Simulation summary

| formula | space group | experimental value | functional | anisotropic Migdal–Eliashberg critical temperature T_c calculated with r²SCAN [K] |
|---|---|---|---|---|
| orthorhombic Ti6SiC4 | Cmcm | - | anisotropic Eliashberg theory in r2SCAN | 0.0 |
| cubic Rb3Po4O12 | Im-3m | - | anisotropic Eliashberg theory in r2SCAN | 12.7 |
| Ac2PbSe | Cmcm | - | anisotropic Eliashberg theory in r2SCAN | 2.0 |
| Sc2Pt3Si2 | Pbam | - | anisotropic Eliashberg theory in r2SCAN | 0.0 |
| trigonal SrAlSn | P3m1 | - | anisotropic Eliashberg theory in r2SCAN | 2.1 |
| hexagonal MgMo2N3 | P63/mmc | - | anisotropic Eliashberg theory in r2SCAN | 6.6 |
| orthorhombic WRhPd | Imm2 | - | anisotropic Eliashberg theory in r2SCAN | 1.1 |
| tetragonal Zr2Nb2In | I4/mmm | - | anisotropic Eliashberg theory in r2SCAN | 5.4 |
| hexagonal ordered Hf0.5Ti0.5Pt3 | P63/mmc | - | anisotropic Eliashberg theory in r2SCAN | 0.0 |
| orthorhombic YZn10Al2 | Fmmm | - | anisotropic Eliashberg theory in r2SCAN | 0.2 |
| Ti7NbN8 | Fm-3m | - | anisotropic Eliashberg theory in r2SCAN | 19.0 |
| cubic Ac3ThBi4 | Pm-3m | - | anisotropic Eliashberg theory in r2SCAN | 0.0 |
| Ni3H2Se | P4/nmm | - | anisotropic Eliashberg theory in r2SCAN | 0.9 |
| orthorhombic LiPd3H4 | Pbam | - | anisotropic Eliashberg theory in r2SCAN | 9.7 |
| Ti2SiC MAX phase | - | - | anisotropic Eliashberg theory in r2SCAN | 0.7 |
| rhombohedral LiLa2Mg16 | R3m | - | anisotropic Eliashberg theory in r2SCAN | 0.0 |
| rhombohedral BiPd4Te7 | R3 | - | anisotropic Eliashberg theory in r2SCAN | 4.6 |
| β-Ta | P42/mnm | Ta (Im-3m): superconducting temperature 4.47 K (bulk) | anisotropic Eliashberg theory in r2SCAN | 3.2 |
| hexagonal ScC | P-62m | - | anisotropic Eliashberg theory in r2SCAN | 0.5 |
| orthorhombic PdH | Pbam | PdH (phase not stated): superconducting temperature 8.8 K (stoichiometric, zero pressure) | anisotropic Eliashberg theory in r2SCAN | 0.2 |
| MoZn2 | P63/mmc | - | anisotropic Eliashberg theory in r2SCAN | 1.9 |
| Er2Au2Sn | P42/mnm | - | anisotropic Eliashberg theory in r2SCAN | 0.3 |
| trigonal Mg4B7F | P-3m1 | - | anisotropic Eliashberg theory in r2SCAN | 37.1 |
| MnP-type WP | - | superconducting temperature 0.84 K (by electrical resistivity, on a single crystal) | anisotropic Eliashberg theory in r2SCAN | 1.3 |
| Mg2Zn3Ga | P63/mmc | - | anisotropic Eliashberg theory in r2SCAN | 0.2 |
| orthorhombic BaSn | Cmcm | - | anisotropic Eliashberg theory in r2SCAN | 0.0 |
| Zr2Mo2SiC3 | P63/mmc | - | anisotropic Eliashberg theory in r2SCAN | 18.9 |
| trigonal Ti2TaS6 | P-31m | - | anisotropic Eliashberg theory in r2SCAN | 0.9 |
| Ta2V3Ge | Cmcm | - | anisotropic Eliashberg theory in r2SCAN | 6.9 |
| cubic MoRe | Pm-3m | MoRe (D8b, P42/mnm): superconducting temperature 7.8 K | anisotropic Eliashberg theory in r2SCAN | 18.3 |
| orthorhombic Ti2V2C3 | Cmmm | - | anisotropic Eliashberg theory in r2SCAN | 0.0 |
| rhombohedral In6Se3S4 | R3 | - | anisotropic Eliashberg theory in r2SCAN | 6.3 |